Task: estimate the HSE06+D3 result for ScInS3 (P2_1/m, #11) ([010] axis strained uniaxially by +1.5%) (remark: without LO-TO splitting).
Answer: highest phonon wavenumber at q = 0 (without LO–TO splitting) 384 1/cm

Q: What does r2SCAN give for Cd2SeTe (I-42d) (at 2 GPa) (remark: without LO-TO splitting)?
A: The highest phonon wavenumber at q = 0 (without LO–TO splitting) is 192 1/cm.

Task: estimate the r2SCAN+D3(BJ)-ATM result for K2InF5 (P4/mmm, #123) (remark: without LO-TO splitting).
Answer: highest phonon wavenumber at q = 0 (without LO–TO splitting) 586 1/cm

Task: estimate the r2SCAN+rVV10 result for RhBr3 (C2/m, #12) (remark: without LO-TO splitting).
Answer: highest phonon wavenumber at q = 0 (without LO–TO splitting) 258 1/cm

Task: estimate the HSE06 result for InP2O4Br (P4/mmm) (remark: without LO-TO splitting).
Answer: highest phonon wavenumber at q = 0 (without LO–TO splitting) 641 1/cm

Q: What does PET-OMat-S (machine-learned potential) give for C54 TiGe2 (Fddd, #70) (remark: without LO-TO splitting)?
A: The highest phonon wavenumber at q = 0 (without LO–TO splitting) is 292 1/cm.

Q: What does r2SCAN give for ordered Ga0.5Al0.5N (Cm, #8) ([100] axis strained uniaxially by +1.5%) (remark: without LO-TO splitting)?
A: The highest phonon wavenumber at q = 0 (without LO–TO splitting) is 715 1/cm.

Q: What does PBEsol give for NaZn2GaO4 (I-42m) (+2% biaxial strain in the (110) plane, other dimensions held) (remark: without LO-TO splitting)?
A: The highest phonon wavenumber at q = 0 (without LO–TO splitting) is 607 1/cm.

Q: What does PET-OMat-S+D3(BJ) (machine-learned potential) give for ZrSHCl (R3m) (remark: without LO-TO splitting)?
A: The highest phonon wavenumber at q = 0 (without LO–TO splitting) is 1354 1/cm.

Q: What does LDA give for ZrCl4 (I-42m) (at 8 GPa) (remark: without LO-TO splitting)?
A: The highest phonon wavenumber at q = 0 (without LO–TO splitting) is 454 1/cm.

Task: estimate the PBEsol result for VO (P4/nmm, #129) (shear strain of +1.5% between the [100] and [001] directions) (remark: without LO-TO splitting).
Answer: highest phonon wavenumber at q = 0 (without LO–TO splitting) 489 1/cm

Q: What does PET-MAD-S 1.6 (machine-learned potential) give for Hf2GaC (R-3m, #166) (remark: without LO-TO splitting)?
A: The highest phonon wavenumber at q = 0 (without LO–TO splitting) is 595 1/cm.

Q: What does PBEsol give for Sr2TiGaN (P4/mmm, #123) (remark: without LO-TO splitting)?
A: The highest phonon wavenumber at q = 0 (without LO–TO splitting) is 381 1/cm.

Task: estimate the r2SCAN result for MgHgPb2P4 (I-4, #82) (remark: without LO-TO splitting).
Answer: highest phonon wavenumber at q = 0 (without LO–TO splitting) 355 1/cm

Q: What does LDA give for ordered Rb0.5K0.5Br (R-3m, #166) (remark: without LO-TO splitting)?
A: The highest phonon wavenumber at q = 0 (without LO–TO splitting) is 137 1/cm.

Q: What does GAM give for stannite Cu2CdGeSe4 (I-42m, #121) (remark: without LO-TO splitting)?
A: The highest phonon wavenumber at q = 0 (without LO–TO splitting) is 238 1/cm.
When Cu2CdGeSe4 (Pmn21) is measured, the highest zone-centre phonon is 277 cm⁻¹ (powder, 295 K, micro-Raman).